half-Heusler ZrIrSb, -2.4% biaxial strain in the (001) plane
functional: mBJ
calculated electronic band gap: 1.36 eV
measured: unstrained ZrIrSb (F-43m): optical gap = 1.9 eV (diffuse reflectance)

AlO [Imm2, #44], on the lattice of GaO
functional: HSE06 hybrid DFT
calculated electronic band gap: 3.35 eV

NbSi₃CGe₃ [Pmm2, #25]
functional: HSE06 hybrid DFT
calculated electronic band gap: 0.00 eV

BeCdO2 [I-42d], at 12 GPa
functional: QSGW
calculated electronic band gap: 4.21 eV

Pb4SbBiO [I4mm]
functional: HSE06 hybrid DFT
calculated electronic band gap: 0.00 eV

TaNbAu3 [Cmcm]
functional: AM05
calculated electronic band gap: 0.00 eV

La2LuAlO6 [R-3]
functional: HSE06 hybrid DFT
calculated electronic band gap: 6.17 eV

Al2TeSe4 [I4/m]
functional: evGW0@r2SCAN
calculated electronic band gap: 2.70 eV

GaPS₂TeSe [P1, #1], on the lattice of AlPS2TeSe
functional: B3LYP
calculated electronic band gap: 2.53 eV

BeCdGe₂As₄ [I4̄, #82]
functional: HISS
calculated electronic band gap: 1.38 eV

AuAgSn [Imm2, #44]
functional: HISS+SOC
calculated electronic band gap: 0.00 eV

ZrNi2P2 [I4/mmm]
functional: optPBE-vdW
calculated electronic band gap: 0.00 eV

CaMgTe₂ [R3̄m, #166], -2.4% biaxial strain in the (0001) plane
functional: HSE06 hybrid DFT
calculated electronic band gap: 2.22 eV

ZrSiO₄ [I4̄m2, #119]
functional: DD-RSH-CAM
calculated electronic band gap: 6.49 eV
measured: ZrSiO4 (I41/amd): band gap = 7.1 eV (estimate from synchrotron-excited luminescence spectra)

SrZn₂InGa [I4mm, #107]
functional: HSEsol
calculated electronic band gap: 0.00 eV

SO2 [P1], at 1 GPa
functional: r2SCAN+D3(BJ)-ATM
calculated electronic band gap: 2.80 eV

Mg₄InNbO₈ [F4̄3m, #216]
functional: HSE06 hybrid DFT
calculated electronic band gap: 4.79 eV

Y3InZn2 [P4/mmm]
functional: WC
calculated electronic band gap: 0.00 eV

TaNb2Se6H3 [Cm]
functional: HSE06+D3(BJ)
calculated electronic band gap: 1.76 eV

NbCu₂ [Immm, #71], on the lattice of NbPd2
functional: HSE06 hybrid DFT
calculated electronic band gap: 0.00 eV

Mg₃Cd₂ [C2/m, #12]
functional: DFT (PBEsol)
remark: doubtful: it relaxed to a cell whose proportions differ from the given one's by over 8%
calculated electronic band gap: 0.00 eV

HfTiSe₄ [C2/c, #15]
functional: SCAN+rVV10
remark: doubtful: the gap is so narrow that the bands may be crossed or inverted
calculated electronic band gap: 0.11 eV

Hf₄ZrS₉Te [P3m1, #156], +3% uniaxial strain along [11-20], other dimensions held
functional: r2SCAN+SOC
calculated electronic band gap: 0.00 eV

K₂LiScBr₆ [I4/m, #87]
functional: r2SCAN50
calculated electronic band gap: 7.68 eV

CoGa₂Se₄ [I4̄2m, #121], -0.75% biaxial strain in the (001) plane
functional: TASK
calculated electronic band gap: 1.32 eV

ZnCdN₄F₄ [C2/m, #12]
functional: rVV10
remark: doubtful: the cell isn't fully relaxed
calculated electronic band gap: 4.00 eV

Bi₄Se₃O₄ [Amm2, #38], -3.6% biaxial strain in the (010) plane
functional: r2SCAN meta-GGA
calculated electronic band gap: 0.53 eV

Al₄N₃As [P3m1, #156], at 3 GPa
functional: DFT-LDA
calculated electronic band gap: 0.00 eV

Pb2Zn2SSe3 [Pm], on the lattice of Pb2Cd2SSe3
functional: r2SCAN meta-GGA
remark: doubtful: this method may have relaxed the cell to another structure than the given one
calculated electronic band gap: 1.01 eV

In₂Al₂AsBi₃ [P4̄m2, #115]
functional: r2SCAN meta-GGA
calculated electronic band gap: 0.00 eV

BaSr2In3Sn3H3 [R3]
functional: PBE0+SOC
calculated electronic band gap: 1.25 eV

Mg2Cd2SeS3 [Imm2]
functional: mBJ
calculated electronic band gap: 1.73 eV